1. CrTi2ZrN4 (space group R3m): DFT (PBEsol) mean atomic volume 9.7 Å³/atom
2. Ti6Co5Ir (space group Immm), +2% uniaxial strain along [010]: hybrid DFT (HSE06) magnetic moment per atom 0.45 μB per atom
3. Mo2WCo5Ni4 (space group Pmm2), at 2 GPa: TM DOS near E_F (about ±0.4 eV) 1.149 states/eV per atom
4. B3NP2 (space group P3m1): PET-OMat-S (machine-learned potential) c44 153.5 GPa, ν (Hill average) 0.191, Vickers hardness (empirical model) 21.96 GPa, longitudinal wave velocity of the polycrystalline aggregate 11.17 km/s, polycrystalline transverse sound velocity 6.904 km/s, θ_D from elastic constants 1058 K
5. VZnGa (space group P6_3/mmc), at 3 GPa: SevenNet-0 (machine-learned potential) (remark: doubtful: it relaxed to a cell whose proportions differ from the given one's by over 8%) mean atomic volume 13.8 Å³/atom
6. GaAl4N2P3 (space group R3m): DFT (LDA) (remark: doubtful: it includes the strain energy of another functional's geometry) formation enthalpy -0.68 eV per atom
7. PtZrTiSe6 (space group Cm): rev-vdW-DF2 (remark: doubtful: the gap is so narrow that the bands may be inverted) m_e* 0.66 m_e
8. ordered AgSn0.5Ge0.5SiP3 (space group P1), P1 order with 50% unlike pairs: DFT (r2SCAN) ρ 4.278 g/cm³, avg. NN distance r_NN 2.308 Å, cell parameter a 6.833 Å, length of lattice vector b 8.630 Å, c lattice constant 8.658 Å
9. RuWO5 (space group Amm2), +1.5% biaxial strain in the (100) plane: DFT (r2SCAN) cell parameter a 3.730 Å, length of lattice vector b 3.978 Å, c lattice constant 12.54 Å, ρ 6.512 g/cm³, avg. NN distance r_NN 1.893 Å, shortest Ru–neighbor distance in the first coordination shell 1.865 Å
10. face-centered cubic argon, at 1.5 GPa: rVV10 calculated band gap 8.58 eV; vs measured: Ar (Fm-3m) at ambient pressure: band gap 14.2 eV (exciton series limit in absorption and reflection)
11. C14H4S12 (space group P-1), at 6 GPa: r2SCAN+D3(BJ) longest C–neighbour distance in the first coordination sphere 1.350 Å, ΔV/V -19.29 %
12. B20 cobalt monogermanide, -0.75% biaxial strain in the (111) plane: optPBE-vdW mean atomic volume 12.5 Å³/atom
13. Cs2ReF6 (cesium hexafluororhenate(IV)) (space group P-3m1), +1.5% biaxial strain in the (0001) plane, other dimensions held: OFR2 magnetic moment per atom 0.33 μB per atom
14. YTa3O9 (space group Pnma), on the lattice of LaTa3O9: HSE12 calculated band gap 4.63 eV
15. YPd5Al4 (space group P4/mmm), +1.5% uniaxial strain along [100], other dimensions held: DFT (r2SCAN) (remark: doubtful) DOS near E_F (about ±0.2 eV) 0.373 states/eV per atom
16. C18H10F3NO6S4 (space group P-1), at 1 GPa: rVV10 mean atomic volume 10.8 Å³/atom; vs measured: C18H10F3NO6S4 (P-1) at ambient pressure: volume 11.74 Å³/atom (300 K, diffraction)